First-principles data

crystal & symmetry & system & functional & volume [Å³/atom] & expt. \\
\hline
Nb4Co4SiGe3 & P-43m & - & PET-OMat-S (machine-learned potential) & 15.4 & - \\
orthorhombic AgCu3 & Pmmn, #59 & - & r2SCAN & 13.0 & - \\
tetragonal Fe2Ni9Pt & P4/mmm, #123 & - & LDA & 10.6 & - \\
monoclinic NbRb3Se3Te & Cm, #8 & Cm order with 53% unlike pairs & HSE06 & 38.6 & - \\
trigonal MoSe3Te3Ti2 & P3m1, #156 & - & rev-vdW-DF2 & 23.6 & - \\
monoclinic AgAu7CuSn2 & Cm, #8 & -0.75% uniaxial strain along [100] & r2SCAN & 18.7 & - \\
PbMg7S6Se2 & P3m1 & - & HSE06 & 24.9 & - \\
monoclinic Pt2Se5TeZr & Cm, #8 & - & rev-vdW-DF2 & 24.1 & - \\
orthorhombic Cl2Hg & Pnma, #62 & +3% biaxial strain in the (100) plane & HSE06+D3 & 30.7 & unstrained Cl2Hg (Pnma): volume 27.37 Å³/atom (diffraction) \\
tetragonal BCr2 & I4/mcm, #140 & at 4.5 GPa & PBEsol & 9.0 & BCr2 (I4/mcm) at ambient pressure: volume 9.67 Å³/atom (diffraction) \\
triclinic Co2Cu6Ni3Pt5 & P1, #1 & P1 order with 47% unlike pairs & r2SCAN & 12.7 & - \\
hexagonal Co7Pd & P-6m2, #187 & - & PBEsol & 10.9 & - \\
orthorhombic CdO5PtSr2 & Immm, #71 & - & vdW-DF2 & 16.1 & - \\
orthorhombic CoPtRu5W5 & Imm2, #44 & - & HSE06 & 14.2 & - \\
cubic CuRuZn2 & Fm-3m, #225 & - & PBEsol & 12.8 & - \\
Pb2Zn2S3Te & Amm2 & at 1 GPa & vdW-DF-cx & 26.8 & - \\